1. SrMg2Sb2 (P-3m1): r2SCAN cell volume per atom 30.4 Å^3/atom [expt.: volume = 29.96 Å³/atom (diffraction)]